DFT results

DFT-PBE predicts that P(S) in a sheet of GeSSe (substituted fraction x = 1/12) (remark: doubtful) has an E_vac − EF of 5.91 eV.
DFT-r2SCAN predicts that a (100) slab of CHfSiTi (Pmn21) (film thickness 9.1 Å) has an E_vac − EF of 3.39 eV.
B3LYP gives Hf(Zr) in BaO6SrTiZr (P42/m) (substituted fraction x = 1/4) a calculated widest band gap in the vicinity of the Fermi level of 4.369 eV and a calculated energy of the lowest unoccupied state relative to the highest occupied state of 4.369 eV.
DFT-PBEsol gives the (11-20) surface of Hg2STe (R3m) (4.4 Å film) a calculated band-gap energy of 1.25 eV.
DFT-PBE gives a (11-20) slab of ordered Hf0.5Zr0.5Se2 (R-3m) (film thickness 5.0 Å) a mean NN distance of 2.634 Å, an extent of the slab's atomic coordinates along the surface normal of 3.000 Å and a shortest nearest-neighbor distance of 2.630 Å.
DFT (LDA) gives B4Li7NaO10 (P1) (remark: doubtful: it includes the strain energy of another functional's geometry) a ΔHf of -2.54 eV per atom.
DFT-PBE predicts that Ni3PtSi4 (Pmc21) has an a-axis length of 3.414 Å, a cell length b of 11.53 Å and a c lattice constant of 5.304 Å.
DFT-PBE gives a (11-20) slab of ordered Ga0.6Al0.4Sb (R3m) (film thickness 6.6 Å) a surface energy γ of 0.50 J/m².
DFT-PBE predicts that ceria (CeO2) (Fm-3m) has an a-axis length of 5.470 Å, a D_calc of 6.984 g/cm³, a mean NN distance of 2.369 Å and a shortest nearest-neighbor distance of 2.369 Å. When CeO2 (Fm-3m) is measured, a = 5.422 Å (powder X-ray diffraction) and the density is 7.3 g/cm³ (approximate).
DFT-PBEsol predicts that diamond cubic Si (Fd-3m) has an a-axis length of 5.432 Å. Experiment gives it a = 5.43 Å (298 K).
DFT-PBEsol predicts that ordered Sc0.6Al0.4N (C2/m) (remark: doubtful) has an electron effective mass of 0.31 m_0.
PBEsol+D3(BJ) predicts that a (010) slab of CdSSeZn (Pmc21) (film thickness 21.1 Å) has an ionization potential (IP) of 5.64 eV.
DFT-PBEsol predicts that brannerite-type CdV2O6 (C2/m) has an atomic volume of 11.8 Å³/atom. When it is measured, the volume is 12.01 Å³/atom (diffraction).
DFT (LDA) gives ordered Ga0.5Al0.5As (Cm) (remark: doubtful: it includes the strain energy of another functional's geometry) a ΔHf of -0.40 eV per atom.
DFT-PBE gives Li2NbO6Ta (C2) an atomic volume of 12.5 Å³/atom.
DFT-r2SCAN gives a (11-20) slab of AsTi (P63/mmc) (film thickness 7.2 Å) an E_vac − EF of 4.41 eV.
DFT (LDA) predicts that ordered AlP0.25As0.75 (Pmm2) has an electron effective mass of 0.30 m_0.
MACE-MPA-0+D3(BJ) (machine-learned potential) predicts that a (100) slab of rutile O2Ti (film thickness 9.2 Å) has a surface energy γ of 1.02 J/m². Experimentally, O2Ti (rutile, P42/mnm) has a mean surface energy of 2.2 J/m² (anhydrous surface).
PET-OMat-S (machine-learned potential) predicts that a (10-10) slab of AgGeTi (P-62m) (film thickness 5.8 Å) has a surface energy γ of 1.30 J/m².
DFT-PBEsol gives the (001) surface of Cs2Se (Pnma) (21.4 Å film) an E_vac − E_CBM of 1.19 eV.
SevenNet-0 (machine-learned potential) gives the (010) surface of FeNiB2 (Pmn21) (10.2 Å film) a surface energy γ of 1.55 J/m².
MACE-MPA-0 (machine-learned potential) predicts that Ta(Zr) (next to 6 N) in CN2Zr3 (P-3m1) (substituted fraction x = 1/12) has a substitution energy E_sub of 1.57 eV.
DFT-PBE predicts that a (110) slab of Heusler Co2MnTi (film thickness 8.3 Å) (remark: doubtful) has an E_vac − EF of 4.46 eV.
DFT-PBEsol gives Ga substituting for Sn in SnSiGe2 (R3m) (1 in 7) a substitution energy E_sub of -0.14 eV.
DFT-PBE gives a (10-10) slab of NW (P63/mmc) (film thickness 7.3 Å) an E_vac − EF of 5.08 eV. Experiment gives NW (phase not stated) a work function of 5 eV.
bond-order (force field) predicts that sphalerite TeZn has an atomic volume of 27.4 Å³/atom. Experiment gives it a volume of 28.08 Å³/atom (diffraction).
rSCAN predicts that Ga(As)[0] (site 3 of 3) in As3Ga6PSb2 (P1) (24-atom cell, μi = μi(pure element)) (remark: doubtful: it includes the strain energy of another functional's geometry) has an energy of formation of 1.52 eV.
DFT-PBEsol gives Al3Ga2N6Sc (P1) (remark: doubtful: it relaxed to a cell whose proportions differ from the given one's by over 8%) an atomic volume of 11.3 Å³/atom.
PBE+D3(BJ) gives V(S)[0] in ordered Cd0.75Zn0.25S (P-43m) (32-atom cell, μi = μi(pure element)) (remark: doubtful: it includes the strain energy of another functional's geometry) an energy of formation of 2.50 eV.
DFT-PBEsol gives V(As)[0] (site 2 of 2) in As2In3P (P3m1) (24-atom simulation cell) (remark: doubtful: the moment doesn't fit the electron count, so bands are partly filled on this k-mesh) a total spin moment ms of the cell of 0.771 μ_B and a largest local spin magnetic moment μ_spin of 0.035 μ_B.
PET-OMat-S+D3(BJ) (machine-learned potential) gives a sheet of Bi2InSbTe6 (Cm) (2L) an energy of cleavage of 0.41 J/m².
DFT-PBE gives F6InTl (R-3) an atomic volume of 16.8 Å³/atom.